First-principles data

- Mg8CoAg2 (space group Immm, #71): r²SCAN formation energy from the elements -0.01 eV/atom
- EuHo2S4 (space group Pnma): r²SCAN (remark: 4f levels left out) energy above the convex hull 0.0 meV/atom, mass per unit volume 6.09 g/cm^3, M_tot (excl. Ho 4f) 0.00 μB per formula unit
- Mg3Ru2RhSn3 (space group P-62m): r²SCAN density of states at the Fermi level with spin-orbit coupling 0.48 per eV per atom
- La3Ni4Si4 (space group Immm, #71): r²SCAN n(Si 3p) per atom summed over filled states 3.1, Si 3p-band center vs. E_F (occupied states) -2.79 eV
- Y2CS (space group P63/mmc, #194): r²SCAN valence-band separation E_v1 − E_v2 0.00 eV
- K3TaS4 (space group Pnma, #62): HSE06 calculated E_g (direct) 3.73 eV, calculated fundamental gap including spin–orbit effects 3.71 eV, calculated minimum direct band gap with spin-orbit coupling 3.71 eV
- BaPdTeO6 (space group P312, #149): r2SCAN shifted to the HSE06 gap n(E ⊥ c) at 589 nm 2.25, refractive index n in the crystallographic c direction at λ = 589 nm 2.03
- Hg2TlF (space group Pmmn, #59): r2SCAN+rVV10 formation energy from the elements -0.89 eV/atom
- Sr3Zn2In (space group P4/mmm, #123): r²SCAN mean atoms-in-molecules (AIM) basin volume for Sr 22.0 Å³, mean atoms-in-molecules (AIM) basin volume for Zn 37.1 Å³, mean atoms-in-molecules (AIM) basin volume for In 44.0 Å³
- rocksalt NiO: HSE06 calculated E_g (direct) 4.99 eV; vs expt.: NiO (R-3m): band gap = 3.5 eV (4 K, optical reflectivity)
- ScCo2Si4 (space group Pnma): r²SCAN ⟨q_Bader⟩(Sc) 1.52 e, ⟨q_Bader⟩(Co) -1.08 e, ⟨q_Bader⟩(Si) 0.16 e
- CaNiSnO(PO4)2 (space group Pnma, #62): r2SCAN+U net magnetic moment μ 0.00 μB/atom
- K2HgSnO4 (space group C2, #5): r2SCAN shifted to the HSE06 gap threshold energy for direct absorption of 1 per micrometer 3.33 eV, calculated energy difference ΔE (absorption onset minus band gap) 0.61 eV, threshold energy for direct absorption of 10 per micrometer 4.02 eV, direct absorption coefficient at 589 nm 0.00 per μm, theoretical maximum power conversion efficiency of a 0.5 μm thick solar cell from direct absorption 1.6 %
- Ba6SbAs2P (space group P21/c, #14): r2SCAN+rVV10 shifted to the HSE06 gap index of refraction at 589 nm approximately perpendicular to the bc-plane 3.49, refractive index n for 589 nm light polarised at 5° to the c axis 3.62, real part of the refractive index for E ∥ b at 589 nm 3.82
- Mn2Pd9Ag (space group P4/mmm, #123): r²SCAN ⟨q_Bader⟩(Mn) 0.98 e, ⟨q_Bader⟩(Pd) -0.24 e, ⟨q_Bader⟩(Ag) 0.16 e
- CrCo5Al6 (space group Cmmm, #65): r²SCAN bulk modulus B 160 GPa